Simulation summary

Calculations on Cl2 F1 Nb1 O1 (P$\bar{4}$2$_1$m) with DFT-HSE06 yield a calculated energy band gap of 4.2 eV. Calculations on the lead mercury fluoride PbHgF$_6$ (R$\bar{3}$) with r2SCAN+rVV10 yield a volume per atom of 15 Å³/atom. With r2SCAN+rVV10, we obtain for elpasolite Cs2NaYBr6 (Fm-3m) an E$_{form}$ of -2.1 eV per atom. With DFT-r2SCAN, we obtain for the (112) face of actinium palladium silicide AcPd$_2$Si$_2$ (I4/mmm) an E$_{vac}$ − E$_F$ of 3.6 eV. Calculations on RaPd3 (P-62m) with DFT-r2SCAN yield a density of 8.77 g/cm3, a decomposition energy (negative if stable) of 74 meV per atom, a cohesive energy of the solid of 3.77 eV per atom and a D(E$_F$) of 0.52 per eV per atom. With r2SCAN+rVV10, we obtain for KSc2F7 (C2/m) a self-trapped hole (STH) binding energy of 1.98 eV and a single-particle level of the hole polaron measured from the VBM of 4.58 eV. Calculations on TlSbO3 (P-31m) with r2SCAN+rVV10 yield a self-trapped hole (STH) binding energy of 0.44 eV and a single-particle level of the hole polaron measured from the VBM of 1.43 eV. With r2SCAN energies of spin-polarised determinants, we obtain for NV⁻ in diamond with side Si at (−1.4, +0.4, +1)% strain a singlet–triplet gap (E$_S$ − E$_T$) of 0.047 eV. With DFT-r2SCAN, we obtain for δ-LaB$_3$O$_6$ a volume per atom of 9 Å³/atom. Experiment gives LaB3O6 (C2/c) a volume of 10.60 Å³/atom (diffraction). Calculations on Ac2 S2 Te1 (P$\bar{3}$m1) with r2SCAN+rVV10 yield a density of 6.47 g/cm3, a decomposition energy (negative if stable) of -36 meV per atom and a cohesive energy of the solid of 5.63 eV per atom. With DFT-r2SCAN, we obtain for intermetallic Nb$_5$NiSn$_3$ (P6$_3$/mcm) (remark: the magnetic order is undecided) a total magnetic moment per atom of 0.1 μB/atom. Calculations on intermetallic CaEu$_2$Pt$_2$ (P$\bar{3}$m1) with DFT-PBE yield a total magnetic moment per atom of 2.8 μB/atom.